In3Te2S (I4/mmm), at 3 GPa
functional: DFT-PBEsol
average volume per atom: 26 Å³ per atom

CoNiAl2 (P4/mmm)
functional: DFT-PBE
mean density of states in a window of roughly ±0.2 eV centred on EF: 0.462 states/eV per atom
mean Fermi speed: 4.890 10⁵ m/s
spin polarization around the Fermi energy: 19.39 %
largest on-site spin moment: 0.521 μB

Sn (Fm-3m)
functional: SCAN
mean density of states in a window of roughly ±0.2 eV centred on EF: 0.489 states/eV per atom
mean Fermi speed: 16.01 10⁵ m/s
elastic constant C11: 43.64 GPa
elastic constant C12: 54.32 GPa
elastic constant C44: 10.98 GPa

SbAlNP (P3m1)
functional: PET-OMAD-S (machine-learned potential)
average volume per atom: 19 Å³ per atom

In4BP3Sb2 (R3m)
functional: DFT-PBEsol
calculated density: 5.157 g/cm³
average nearest-neighbor distance: 2.487 Å
lattice parameter along the a axis: 4.150 Å
lattice parameter c: 52.25 Å
average of the 4 shortest interatomic distances from the B site: 2.395 Å

SnGe6Pb (P3m1), +2.25% biaxial strain in the (0001) plane, other dimensions held
functional: DFT (LDA)
remark: doubtful
strain energy: 10.69 meV atom⁻¹

KCdSb (P4/nmm)
functional: DFT (r2SCAN)
remark: doubtful
minimum optical phonon frequency ω_min at the Γ point (imaginary modes negative): 26.60 cm⁻¹

ordered W0.5Mo0.5Te2 (P2_1/m), -2.4% strain applied along the [010] axis
functional: r2SCAN+D3(BJ)
lattice parameter along the a axis: 6.332 Å
b: 3.415 Å
lattice parameter c: 14.34 Å
calculated density: 8.486 g/cm³
average nearest-neighbor distance: 2.731 Å
shortest Mo nearest-neighbour distance: 2.687 Å

L10 NiFe (P4/mmm), +0.75% strain applied along the [001] axis
functional: DFT-PBE
minimum optical phonon frequency ω_min at the Γ point (imaginary modes negative): 198.1 cm⁻¹

PbHg3Se2Te2 (R3m)
functional: PET-MAD-S 1.6 (machine-learned potential)
average volume per atom: 28 Å³ per atom

VWO5 (I4mm)
functional: DFT-PBEsol
average volume per atom: 16 Å³ per atom

Sn3S5Se (P3m1)
functional: PBE+D3(BJ)
orientationally averaged effective hole mass (harmonic average): 0.551 m_e

BiSbS3 (C2), +3% equibiaxial strain in (001), other strain components zero
functional: DFT-PBEsol
calculated band gap: 0.9 eV

ordered Mg0.2Cd0.2Zn0.6Te (R3m)
functional: DFT-PBEsol
remark: doubtful: it includes the strain energy of another functional's geometry
heat of formation: -0.5 eV per atom

2H-ZnSe
functional: TASK
calculated band gap: 3.0 eV
experiment: band gap 2.83 eV (wurtzite)

LiPb (Pmmn)
functional: DFT-PBEsol
average volume per atom: 23 Å³ per atom
experiment: LiPb (R-3m): volume 22.21 Å³/atom (diffraction)

Mn6AgZnN2 (P4/mmm), +2.4% strain applied along the [100] axis
functional: MACE-MPA-0 (machine-learned potential)
average volume per atom: 12 Å³ per atom

Zn3SeTe2 (C222)
functional: AM05
orientationally averaged effective hole mass (harmonic average): 0.197 m_e

RuPt (R-3m), -0.5% biaxial strain parallel to (0001)
functional: TPSS
mean density of states in a window of roughly ±0.2 eV centred on EF: 1.423 states/eV per atom
mean Fermi speed: 4.290 10⁵ m/s
strain energy: 1.511 meV atom⁻¹
avg. in-plane stress (+ = tension): -3.179 GPa

Fe3Co3Ni2 (Pmmm)
functional: PET-OMat-S (machine-learned potential)
remark: without LO-TO splitting
highest-frequency Γ mode without LO–TO splitting: 285 cm⁻¹

GdRu2Ge2 (I4/mmm)
functional: DFT (r2SCAN)
average volume per atom: 18 Å³ per atom

Al3PAsSb (P3m1), at 4 GPa
functional: HSE06@PBE
calculated band gap: 1.0 eV

Ga3PAs2 (P3m1), -3% strain applied along the [1-100] axis
functional: DFT (LDA)
calculated band gap: 0.5 eV

ordered ZnSe0.5Te0.5 (Pmn2_1)
functional: optB88-vdW
remark: doubtful: it includes the strain energy of another functional's geometry
energy relative to the P3m1 ordering: -6.554 meV atom⁻¹

HfGeO4 (Cmmm), fixed TiGeO4 cell
functional: GW (G₀W₀@PBEsol)
calculated band gap: 3.8 eV

Rb2PbGeO4 (C2)
functional: mBJ
remark: doubtful
effective mass of electrons: 1.99 m_e

Ta2MoHg (Fm-3m), at 8 GPa
functional: DFT (r2SCAN)
remark: doubtful
density of states at the Fermi level: 0.166 states/eV per atom
mean Fermi speed: 2.380 10⁵ m/s

ZnGeN2 (R3m)
functional: PET-OMAD-S+D3(BJ) (machine-learned potential)
G_VRH: 78.40 GPa
modulus of elasticity (Hill average): 203.4 GPa
elastic constant C11: 291.6 GPa
elastic constant C12: 117.7 GPa
elastic constant C13: 90.15 GPa
elastic constant C33: 322.7 GPa

Li2ZnSnS4 (I-4)
functional: SCAN
orientationally averaged effective hole mass (harmonic average): 0.638 m_e

W3HfSi5 (Cm)
functional: MACE-MPA-0 (machine-learned potential)
remark: without LO-TO splitting
highest-frequency Γ mode without LO–TO splitting: 466 cm⁻¹

CoPtPdNi (Pmmm)
functional: DFT-PBE
net magnetic moment μ: 0.8 μB/atom

alpha-Pb3V2O8 (C2)
functional: DFT-PBE
heat of formation: -1.9 eV per atom
experiment: Pb3V2O8 (P21/c): formation enthalpy -2374 kJ/mol (298 K)